Simulation summary

Calculations on V₄Tl₃O₈ (#59) with PBE+U yield a volume of 15.0 Å³/atom.
Calculations on Y₂Ga₂AlInN₆ (#1) (+1.5% [001] uniaxial strain) with HSE06@PBE yield a calculated smallest direct gap of 3.511 eV.
With r²SCAN, we obtain for WSeTe (#187) a calculated smallest direct gap of 0.771 eV.
Calculations on NaTlZn₂Cl₆ (#25) (at 5 GPa) with PBEsol yield a volume of 20.8 Å³/atom.
With MACE-MPA-0+D3(BJ) (machine-learned potential), we obtain for brookite TiO2 (Pbca) (-1.6% biaxial strain in the (010) plane) a volume of 10.7 Å³/atom. Measurements on unstrained TiO2 (Pbca) find a volume of 10.72 Å³/atom (diffraction).
With LAK, we obtain for GaTiTaO6 (P42nm) a calculated smallest direct gap of 2.458 eV.
With LDA, we obtain for Ru₃Pt (#25) (remark: doubtful: it includes the strain energy of another functional's geometry) an energy of formation of 0.07 eV/atom.
Calculations on AgTe (#216) with PBE yield a volume of 31.7 Å³/atom. When AgTe (Pnma) is measured, the volume is 25.74 Å³/atom (diffraction).
With MACE-MPA-0 (machine-learned potential), we obtain for InGa₂As₂Sb (#156) (-2.4% [11̄00] uniaxial strain) an energy relative to the unstrained cell of 2.486 meV/atom and a uniaxial stress, positive in tension of -1.176 GPa.
Calculations on ScBi2FeO6 (R3) with HSE06 yield a net moment of 0.50 μB/atom.
With WC, we obtain for CoIr₂NiAl₄ (#107) a density of states within about 0.2 eV of the Fermi level of 0.376 states/eV per atom.
Calculations on Cd₃MgZn₂O₆ (#157) (uniaxial [112̄0] strain of +1%, laterally clamped) with r²SCAN yield a calculated band gap of 0.76 eV.
With PBE, we obtain for TaNbN₂ (#44) (remark: without LO-TO splitting) a top optical phonon of 578 cm-1.
With PBE0@PBE, we obtain for a nanosheet of Ge₂SSe an electron affinity of 2.76 eV.
Calculations on GeSi₃O₈ (#5) (-1% [001] uniaxial strain) with LDA yield a calculated band gap of 4.67 eV.
With LDA, we obtain for rock-salt TmAs (Fm-3m) a mean Fermi velocity of 1.455 10⁵ m/s, a spin polarisation near the Fermi level of -84.70 % and a largest spin moment on one atom of 1.592 μB.
Calculations on Ag₅In₃Sb₄ (#25) ((001) in-plane biaxial strain of +1.6%) with PBEsol yield a lattice constant a of 4.182 Å, a lattice constant b of 4.208 Å, a lattice constant c of 15.61 Å, a density of 8.285 g/cm³, a mean distance to the nearest neighbour of 2.954 Å and a shortest distance from Ag to its first shell of neighbours of 2.868 Å.
With PBE+D3(BJ), we obtain for a nanosheet of CuAlAsI (under an in-plane biaxial strain of +4.8%) (remark: doubtful) an energy relative to the unstrained cell of 14.13 meV/atom.
Calculations on Co₆PdNi (#6) ((001) in-plane biaxial strain of -3%) with PET-OMat-S (machine-learned potential) yield an energy relative to the unstrained cell of 25.74 meV/atom and a mean in-plane stress, positive in tension of -12.33 GPa.
Calculations on ZrTiS₄ (#164) ((0001) in-plane biaxial strain of +2%) with LDA yield an energy relative to the unstrained cell of 7.531 meV/atom and a mean in-plane stress, positive in tension of 3.178 GPa.
Calculations on Zn₂Ge (#225) with r²SCAN yield a density of 6.375 g/cm³, a mean distance to the nearest neighbour of 2.582 Å, a lattice constant a of 5.962 Å and a mean distance from the Zn site to its 4 nearest neighbours of 2.582 Å.
With PBE+U, we obtain for Na₃LiV₂O₇ (#20) a lattice constant a of 5.779 Å, a lattice constant b of 9.750 Å and a lattice constant c of 12.82 Å.
With vdW-DF-C09, we obtain for CaSn₂ZnO₄ (#107) a calculated band gap of 1.49 eV.
Calculations on WSn₂ (#181) with CHGNet 0.3.0 (machine-learned potential) yield a volume of 20.4 Å³/atom.